{"formula": "Ta2Mn3Al", "sg": "Cmmm", "case": "on the lattice of V2Mn3Al", "xc": "DFT-r2SCAN", "DOS within ~0.2 eV of E_F [states/eV per atom]": 0.460, "spin polarisation near the Fermi level [%]": -84.59, "maximum site-projected spin moment [μB]": 1.190}
{"formula": "orthorhombic InGaPAs", "sg": "Pmm2", "case": "-1.6% (001) biaxial strain", "xc": "DFT-HSE06", "calculated E_gap [eV]": 1.2}
{"formula": "tetragonal ordered FeSn₀.₅Si₀.₅", "sg": "P4/mmm", "xc": "MACE-MPA-0 (machine-learned potential)", "enthalpy of formation [eV per atom]": 0.0}
{"formula": "inverse perovskite Sr₃GeO", "sg": "Pnma", "case": "ε_[010] = -1.2%, uniaxial", "xc": "DFT-r2SCAN", "cell volume per atom [Å3/atom]": 26, "observed": "unstrained Sr3GeO (Pnma): volume = 25.73 Å³/atom (diffraction)"}
{"formula": "Sb₄SSeTe₄", "case": "atomically thin sheet", "xc": "DFT-r2SCAN", "remark": "doubtful", "ionization energy [eV]": 5.1}
{"formula": "SrAg2Pd", "sg": "Cmcm", "xc": "DFT-HSE06", "cell volume per atom [Å3/atom]": 23}
{"formula": "rhombohedral LaCdPS", "sg": "R3̄m", "xc": "BEEF-vdW", "cell volume per atom [Å3/atom]": 26}
{"formula": "trigonal PtAgCu₂Al₆", "sg": "P3m1", "xc": "EAM (force field)", "remark": "without LO-TO splitting", "highest Γ-point phonon frequency [cm^-1]": 301}
{"formula": "α-Ta2C", "sg": "P-3m1", "xc": "rev-vdW-DF2", "remark": "doubtful", "average Fermi velocity [10⁵ m/s]": 4.100}
{"formula": "PdO2F5", "sg": "P1", "case": "-1.2% uniaxial strain along [001]", "xc": "DFT (LDA)", "DOS within ~0.2 eV of E_F [states/eV per atom]": 0.631}
{"formula": "hexagonal Pt₂Si₃", "sg": "P6₃/mmc", "case": "under biaxial strain of +3% in the (101̄0) plane, other dimensions fixed", "xc": "DFT-PBEsol", "DOS within ~0.2 eV of E_F [states/eV per atom]": 0.330, "energy difference ΔE with respect to the unstrained lattice [meV/atom]": 33.41, "average in-plane stress (tensile positive) [GPa]": 10.43}
{"formula": "rhombohedral LiSc₂BiO₆", "sg": "R3", "case": "R3 atomic arrangement with 12% mixed pairs", "xc": "r²SCAN+D3(BJ)", "cell volume per atom [Å3/atom]": 12}
{"formula": "orthorhombic TaAu₃", "sg": "Pmmn", "xc": "DFT-r2SCAN", "DOS within ~0.4 eV of E_F [states/eV per atom]": 0.369}
{"formula": "AuAgCo6In4", "sg": "P3m1", "xc": "DFT-PBEsol", "magnetic moment per atom [μB/atom]": 0.6}
{"formula": "monoclinic Pd₂NiSi₄", "sg": "C2/m", "case": "ε_[100] = -0.8%, uniaxial", "xc": "DFT-PBEsol", "remark": "doubtful: it relaxed to a cell whose proportions differ from the given one's by over 8%", "cell volume per atom [Å3/atom]": 15}
{"formula": "cubic LiLuPtGe", "sg": "F4̄3m", "xc": "DFT-PBEsol", "cell volume per atom [Å3/atom]": 16}
{"formula": "trigonal MoPd₃Si₅", "sg": "P3m1", "xc": "DFT-HSE06", "calculated E_gap [eV]": 0.0}
{"formula": "hexagonal LiBeP", "sg": "P6₃/mmc", "xc": "revTPSS", "conduction-band effective mass [mₑ]": 0.29}
{"formula": "monoclinic Mg₂Zn₆SeSTe₆", "sg": "Cm", "xc": "DFT-PBEsol", "cell volume per atom [Å3/atom]": 27}
{"formula": "triclinic Al₄B₂N₂As₃P", "sg": "P1", "case": "at 15 GPa", "xc": "DFT-PBEsol", "cell volume per atom [Å3/atom]": 13}
{"formula": "cubic Ti₆Ga₂N", "sg": "Fm3̄m", "xc": "MACE-MPA-0 (machine-learned potential)", "cell volume per atom [Å3/atom]": 15}
{"formula": "monoclinic Ga₄Te₂SeS", "sg": "Pm", "case": "ε_[010] = +2%, uniaxial", "xc": "HSE06+D3", "remark": "doubtful: the cells may differ in a second way, such as a distortion that only some of them made, so their differences needn't come from the stated change", "calculated E_gap [eV]": 1.0}
{"formula": "orthorhombic YZn₂AlGa", "sg": "Pmm2", "xc": "DFT-PBEsol", "cell volume per atom [Å3/atom]": 18}
{"formula": "tetragonal MnCoP₂", "sg": "P4/mmm", "case": "at 6 GPa", "xc": "DFT-r2SCAN", "DOS within ~0.4 eV of E_F [states/eV per atom]": 0.724, "Hill shear modulus [GPa]": 97.90, "isotropic Young's modulus in the Voigt–Reuss–Hill (VRH) scheme [GPa]": 259.4, "VRH Poisson's ratio": 0.325, "polycrystalline longitudinal sound velocity [km/s]": 7.306, "v_t (polycrystal) [km/s]": 3.720}
{"formula": "RuIrNi3Al5", "sg": "P4mm", "xc": "DFT-PBEsol", "enthalpy of formation [eV per atom]": -0.7}
{"formula": "rhombohedral CaGdPTe", "sg": "R3m", "xc": "SevenNet-0 (machine-learned potential)", "Hill shear modulus [GPa]": 28.67, "isotropic Young's modulus in the Voigt–Reuss–Hill (VRH) scheme [GPa]": 72.87, "C11 [GPa]": 91.75, "C12 [GPa]": 32.77, "C13 [GPa]": 36.29, "C33 [GPa]": 82.92}
{"formula": "orthorhombic SiSe₂", "sg": "Ibam", "xc": "r²SCAN+D3(BJ)", "remark": "doubtful: it relaxed to a cell whose proportions differ from the given one's by over 8%", "cell volume per atom [Å3/atom]": 28, "observed": "volume = 28.28 Å³/atom (diffraction)"}
{"formula": "orthorhombic Ag₃CuRu₂", "sg": "Amm2", "case": "under biaxial strain of +1.5% in the (001) plane, other dimensions fixed", "xc": "DFT-r2SCAN", "average distance from each atom to its closest neighbor [Å]": 2.727, "shortest Ru–X distance (X in the first shell) [Å]": 2.674, "maximum first-shell Ru–neighbour separation r_max [Å]": 2.982}
{"formula": "trigonal HfNbSnS₆", "sg": "P3̄1m", "xc": "MACE-MPA-0 (machine-learned potential)", "remark": "doubtful: it includes the strain energy of another functional's geometry", "ΔE vs. P312 order [meV/atom]": 8.339}
{"formula": "trigonal NbW₃Se₇Te", "sg": "P3m1", "case": "ε_[11̄00] = +3%, uniaxial", "xc": "optB88-vdW", "DOS within ~0.4 eV of E_F [states/eV per atom]": 0.246}
{"formula": "cubic MnRhTe", "sg": "F4̄3m", "xc": "SOGGA", "cell volume per atom [Å3/atom]": 18}
{"formula": "Cr3W6Mo2", "sg": "C2/m", "xc": "DFT-r2SCAN", "enthalpy of formation [eV per atom]": 0.2}